{"formula": "TiPd2Sb", "sg": "P4/mmm", "case": "point defect As_Sb, site fraction 1/8", "xc": "rMS-RPBEl", "DOS within ~0.4 eV of E_F [states/eV per atom]": 0.652}
{"formula": "BaNb6ZnO9", "sg": "I212121", "case": "far pair", "xc": "DFT (r2SCAN)", "DOS within ~0.4 eV of E_F [states/eV per atom]": 0.333}
{"formula": "Heusler V3Al", "case": "point defect v_Al^0, 32 atoms per supercell", "xc": "DFT-LDA", "remark": "doubtful: the average over energy may be far from the value at the Fermi level itself, and can even change the other way", "DOS within ~0.4 eV of E_F [states/eV per atom]": 1.184}
{"formula": "LaPdAlGaGe", "sg": "C2", "xc": "DFT (PBEsol)", "remark": "doubtful: it relaxed to a cell whose proportions differ from the given one's by over 8%", "DOS within ~0.4 eV of E_F [states/eV per atom]": 0.273, "formation energy referenced to the Imm2 phases of LaPdGa2Ge and LaPdAl2Ge [meV/atom]": 18.06}
{"formula": "CoPtZn2", "sg": "P4/mmm", "case": "point defect Ni_Zn, site fraction 1/16", "xc": "DFT (r2SCAN)", "DOS within ~0.4 eV of E_F [states/eV per atom]": 0.337, "spin polarization around the Fermi energy [%]": -26.45, "total spin moment m_s of the cell [Bohr magnetons]": 13.17, "maximum local spin moment [Bohr magnetons]": 1.755}
{"formula": "Sr2CaAg2", "sg": "P4/mbm", "case": "neutral Ag interstitial, 30-atom cell", "xc": "DFT (r2SCAN)", "DOS within ~0.4 eV of E_F [states/eV per atom]": 0.633}
{"formula": "Pd2Si", "sg": "P31m", "case": "point defect Rh_Pd (4-fold site), site fraction 1/18", "xc": "HSE12", "DOS within ~0.4 eV of E_F [states/eV per atom]": 0.195}
{"formula": "WMoC", "sg": "Pca21", "xc": "DFT (PBEsol)", "DOS within ~0.4 eV of E_F [states/eV per atom]": 0.521}
{"formula": "Cu3AsS4", "sg": "I-42m", "case": "Pb substituting for Cu (site 1 of 2), 1 in 15", "xc": "PBEsol+D3(BJ)", "DOS within ~0.4 eV of E_F [states/eV per atom]": 0.250}
{"formula": "IrPt3Ge4", "sg": "Pm", "xc": "vdW-DF-cx", "DOS within ~0.4 eV of E_F [states/eV per atom]": 0.278}
{"formula": "CaLa2In9", "sg": "P4/mmm", "case": "point defect V_In^0 (site 1 of 4), 24 atoms per supercell", "xc": "hybrid DFT (HSE06)", "DOS within ~0.4 eV of E_F [states/eV per atom]": 0.414}
{"formula": "La2IrAu3Al4", "sg": "P-4m2", "case": "point defect Ir_La^0, 30 atoms per supercell", "xc": "DFT (PBEsol)", "DOS within ~0.4 eV of E_F [states/eV per atom]": 0.550}
{"formula": "Zr2TaNbTe8", "sg": "P-3m1", "case": "neutral Zr vacancy, 36-atom cell", "xc": "optB88-vdW", "DOS within ~0.4 eV of E_F [states/eV per atom]": 0.565}
{"formula": "CaV2B6", "sg": "Immm", "xc": "OFR2", "DOS within ~0.4 eV of E_F [states/eV per atom]": 0.303}
{"formula": "YbRu2Si2", "sg": "I4/mmm", "case": "neutral Ru vacancy, 25-atom cell", "xc": "DFT (PBEsol)", "remark": "doubtful: the average over energy may be far from the value at the Fermi level itself, and can even change the other way", "DOS within ~0.4 eV of E_F [states/eV per atom]": 3.029}
{"formula": "Co8SiGe3", "sg": "Pm", "xc": "DFT (r2SCAN)", "DOS within ~0.4 eV of E_F [states/eV per atom]": 0.742, "spin polarization around the Fermi energy [%]": -41.99, "maximum local spin moment [Bohr magnetons]": 1.190}
{"formula": "Sc5SiTe4", "sg": "I4/m", "case": "point defect Ge_Si, site fraction 1/4", "xc": "DFT (PBEsol)", "DOS within ~0.4 eV of E_F [states/eV per atom]": 0.552}
{"formula": "WV2O6", "sg": "P42/mnm", "xc": "DFT-LDA", "DOS within ~0.4 eV of E_F [states/eV per atom]": 0.569, "spin polarization around the Fermi energy [%]": 60.99, "maximum local spin moment [Bohr magnetons]": 1.637, "measured": "ordered moment 0.9 μB (for V, neutron powder diffraction)"}
{"formula": "Sc4ZnS2", "sg": "Cmcm", "case": "point defect V_Zn^0, 28 atoms per supercell", "xc": "hybrid DFT (HSE06)", "DOS within ~0.4 eV of E_F [states/eV per atom]": 0.486}
{"formula": "V2GaC", "sg": "P63/mmc", "xc": "DFT-LDA", "DOS within ~0.4 eV of E_F [states/eV per atom]": 0.582}
{"formula": "La5CoSn", "sg": "P4/mmm", "case": "point defect Au_Co, site fraction 1/4", "xc": "DFT (r2SCAN)", "DOS within ~0.4 eV of E_F [states/eV per atom]": 1.117}
{"formula": "Ca2Pt3Sn", "sg": "R-3m", "case": "point defect Ni_Pt, site fraction 1/12", "xc": "DFT (PBEsol)", "DOS within ~0.4 eV of E_F [states/eV per atom]": 0.465}
{"formula": "SrMgPdSi2", "sg": "I-4m2", "case": "point defect Pd_Si^0, 25 atoms per supercell", "xc": "r2SCAN+rVV10", "DOS within ~0.4 eV of E_F [states/eV per atom]": 0.364}
{"formula": "Pt5SSe8Te", "sg": "P3m1", "case": "point defect V_Pt^0 (site 5 of 5), 45 atoms per supercell", "xc": "r2SCAN+D3(BJ)+SOC", "DOS within ~0.4 eV of E_F [states/eV per atom]": 0.261}
{"formula": "BiRu2AlO6", "sg": "R3", "case": "point defect In_Al, site fraction 1/4", "xc": "AM05", "DOS within ~0.4 eV of E_F [states/eV per atom]": 0.595, "spin polarization around the Fermi energy [%]": -31.82, "total spin moment m_s of the cell [Bohr magnetons]": 7.374, "maximum local spin moment [Bohr magnetons]": 0.746}
{"formula": "Mg6CoSn2", "sg": "P-62m", "case": "neutral Sn-on-Mg antisite (13-fold site), 27-atom cell", "xc": "DFT (r2SCAN)", "DOS within ~0.4 eV of E_F [states/eV per atom]": 0.333, "spin polarization around the Fermi energy [%]": 1.97, "maximum local spin moment [Bohr magnetons]": 1.345}
{"formula": "Mg6In2N", "sg": "P4/mmm", "case": "point defect Al_In, site fraction 1/8", "xc": "OFR2", "DOS within ~0.4 eV of E_F [states/eV per atom]": 0.322}
{"formula": "AuCu4In", "sg": "F-43m", "case": "point defect Ge_In, site fraction 1/4", "xc": "DFT (r2SCAN)", "DOS within ~0.4 eV of E_F [states/eV per atom]": 0.344}
{"formula": "Y8GaP3Se4", "sg": "R-3m", "xc": "r2SCAN+SOC", "DOS within ~0.4 eV of E_F [states/eV per atom]": 0.270}
{"formula": "L12 TaCo3", "sg": "Pm-3m", "case": "Sb substituting for Ta, 25% Sb", "xc": "AM05", "DOS within ~0.4 eV of E_F [states/eV per atom]": 1.206}
{"formula": "YWO4", "sg": "C2/c", "case": "neutral O vacancy (3-fold site), 24-atom cell", "xc": "DFT (r2SCAN)", "remark": "doubtful: the average over energy may be far from the value at the Fermi level itself, and can even change the other way", "DOS within ~0.4 eV of E_F [states/eV per atom]": 0.243}
{"formula": "Ti2NbVSi4", "sg": "Pmmm", "case": "point defect Pb_Ti (next to 4 Nb and 8 Si), doped with 12.5% lead", "xc": "DFT-LDA", "DOS within ~0.4 eV of E_F [states/eV per atom]": 0.560}